{"compound": "PbPtAs2", "space_group": "R3m", "system": "at 4 GPa", "method": "PBEsol", "atomic volume [Å3/atom]": 24.8}
{"compound": "zinc-blende InP", "space_group": "F-43m", "method": "PET-OMAD-S (machine-learned potential)", "atomic volume [Å3/atom]": 25.4, "measured": "volume = 25.03 Å³/atom (diffraction)"}
{"compound": "Na3AsS4", "space_group": "P-42_1c", "method": "SevenNet-l3i5 (machine-learned potential)", "ΔE_f [eV atom⁻¹]": -0.77}
{"compound": "Na2SnCSiO7", "space_group": "P21/m", "method": "PBEsol", "atomic volume [Å3/atom]": 13.3}
{"compound": "Si3C2", "space_group": "R3m", "system": "-3% biaxial strain in the (0001) plane", "method": "GFN1-xTB (tight binding)", "electronic density of states near the Fermi level (within about 0.2 eV) [states/eV per atom]": 0.171}
{"compound": "Ag3AuCu2Sn2", "space_group": "Amm2", "method": "rSCAN", "electronic density of states near the Fermi level (within about 0.2 eV) [states/eV per atom]": 0.262}
{"compound": "Fe2Co4SbSi", "space_group": "R-3m", "method": "MACE-MPA-0 (machine-learned potential)", "atomic volume [Å3/atom]": 12.1}
{"compound": "Ge2Al2Se5", "space_group": "P-3m1", "method": "rev-vdW-DF2", "volumetric mass density [g/cc]": 4.975, "average nearest-neighbor distance [Å]": 2.654, "cell length a [Å]": 3.806, "cell length c [Å]": 15.81, "mean Al-site bond distance (CN = 3) [Å]": 2.503}
{"compound": "YLuAl2O6", "space_group": "P-3m1", "system": "-2.4% biaxial strain in the (0001) plane", "method": "PBEsol", "frequency of the lowest Γ-point optical mode (negative values denote imaginary frequencies) [1/cm]": 93.75}
{"compound": "WTi3", "space_group": "P2/m", "method": "PBEsol", "theoretical band gap [eV]": 0.00}
{"compound": "MgY2Te4", "space_group": "P-6m2", "system": "+2% biaxial strain in the (0001) plane", "method": "MACE-MPA-0 (machine-learned potential)", "frequency of the lowest Γ-point optical mode (negative values denote imaginary frequencies) [1/cm]": 35.83}
{"compound": "Mn3PtZn4", "space_group": "Cmmm", "system": "spins ferromagnetic", "method": "PBE", "electronic density of states near the Fermi level (within about 0.4 eV) [states/eV per atom]": 0.633, "spin polarization near the Fermi level [%]": -46.80, "maximum local spin moment [μB]": 3.106}
{"compound": "MoO3", "system": "atomically thin sheet, +0.75% biaxial strain in its plane", "method": "HSE06", "ionization potential [eV]": 9.60}
{"compound": "Hf4CNS2", "space_group": "P-31m", "method": "vdW-DF", "remark": "doubtful: it includes the strain energy of another functional's geometry", "relative energy vs. P-3m1 ordering [meV per atom]": -14.16}
{"compound": "Cu5S4Se", "space_group": "R3m", "method": "PBEsol", "ΔE_f [eV atom⁻¹]": -0.19}
{"compound": "MnS", "space_group": "I-4m2", "system": "-1.5% biaxial strain in the (001) plane", "method": "PBEsol", "magnetic moment [μB per atom]": 0.00}